Task: estimate the r2SCAN+rVV10 result for AuAlSe2 (Ibam) (at a temperature of 300 K).
Answer: median mean free path (MFP) of heat-conducting phonons 25 nm, median group velocity of heat-carrying phonons 1.6 km s⁻¹ and median lifetime of heat-carrying phonons 24 ps

Task: estimate the HSE06 + SOC result for electron carriers in PZO (P21/c).
Answer: S at carrier concentration 1e+18 cm⁻³ and T = 600 K -704 uV/K, S at carrier concentration 1e+19 cm⁻³ and T = 600 K -505 uV/K, S at carrier concentration 1e+20 cm⁻³ and T = 600 K -309 uV/K and S at carrier concentration 1e+21 cm⁻³ and T = 600 K -125 uV/K

Experiment gives IrO2 (P42/mnm) a resistivity of 28 μΩ cm (rutile, single crystal, in the basal plane, 300 K, resistivity) and a resistivity of 49 μΩ cm (rutile, single crystal, along c, 300 K, resistivity).
Task: estimate the PBEsol + SOC result for IrO2 (P42/mnm).
Answer: resistivity at room temperature with current parallel to a 11 uOhm cm and electrical resistivity along the c axis at room temperature 17 uOhm cm

Task: estimate the HSE result for Li4(O2)9 (P21/c).
Answer: electronic contribution to the dielectric constant 3.04, refractive index n 1.74, optical anisotropy Δn 0.263, normal-incidence reflectivity from ε∞ 0.074 and electronic part of the polarisability (αel) 30.1 Å³ per formula unit

Q: What does r²SCAN give for LiBaZr2F11 (I4/m)?
A: The ω_max is 620 cm-1, the highest zone-center longitudinal optical phonon frequency is 619 cm-1, the mean phonon frequency is 286 cm-1, the Debye temperature from the first moment of the phonon density of states is 548 K, the maximum phonon gap is 12 cm-1 and the E_ZPE is 53.1 meV atom⁻¹.

Task: estimate the r²SCAN result for CuScOTe (P4/nmm) (at a temperature of 300 K).
Answer: median vg of heat-carrying phonons along the κ_max direction 2.2 km s⁻¹ and median lifetime of heat-carrying phonons along the direction of highest thermal conductivity 0.81 ps

Task: estimate the r2SCAN+U result for CaLa2CrO6 (P-1) (remark: without LO-TO splitting).
Answer: highest phonon wavenumber at q = 0 (without LO–TO splitting) 694 cm-1

Q: What does r2SCAN+rVV10 give for NiPS3 (C2/m) (at 300 K)?
A: The κ_lat (a axis) is 14 W m⁻¹ K⁻¹, the b-direction phonon thermal conductivity kph is 12 W m⁻¹ K⁻¹ and the c-axis lattice thermal conductivity is 3.2 W m⁻¹ K⁻¹.